Computed values

1. hafnium oxide (HfO$_2$) in P4$_2$/nmc, #137: SCAN (remark: doubtful: it includes the strain energy of another functional's geometry) E$_{form}$ -3.88 eV atom⁻¹ [observed: HfO2 (P21/c): formation enthalpy -1145 kJ/mol, or -3.955 eV/atom (298 K, Barin thermochemical tables)]